With MACE-MPA-0 (machine-learned potential), we obtain for B2 RuSi (P = 4.5 GPa) an enthalpy relative to the P213 phase of 1.40 meV/atom.

With r2SCAN+rVV10, we obtain for rhenium chloride (ReCl<sub>6</sub>) (R-3, no. 148) (P = 6 GPa) an average volume per atom of 19.9 Å3/atom.

Calculations on a two-dimensional crystal of C<sub>2</sub>SbV (biaxially strained in plane by +1.2%) with GGA-PBE yield a lowest zone-center optical phonon frequency (negative if imaginary) of 101.2 1/cm.

Calculations on thortveitite-type As<sub>2</sub>Mg<sub>2</sub>O<sub>7</sub> with HSE06@PBE yield a computed band-gap energy of 4.93 eV.

Calculations on ordered Cd<sub>0.6</sub>Zn<sub>0.4</sub>O (R-3m, no. 166) (constrained to the Mg<sub>3</sub>Zn<sub>2</sub>O<sub>5</sub> lattice) with GGA-PBE yield a computed minimum direct band gap of 0.601 eV. When Cd0.6Zn0.4O (alloy, Fm-3m) is measured, the smallest direct gap is 2.7 eV (film).

With MACE-MPA-0 (machine-learned potential), we obtain for ZrFe6Ge6 (P6/mmm) an average volume per atom of 13.8 Å3/atom. In experiments on it, the volume is 13.59 Å³/atom (diffraction).

Calculations on SeTeW (Cm, no. 8) (+0.8% biaxial strain parallel to (001)) with rVV10 yield an average volume per atom of 24.4 Å3/atom.

With GGA-PBE, we obtain for ordered WGe<sub>0.5</sub>Si<sub>1.5</sub> (Aem2, no. 39) a near-Fermi-level density of states (DOS, window half-width ≈ 0.4 eV) of 0.168 states/eV per atom.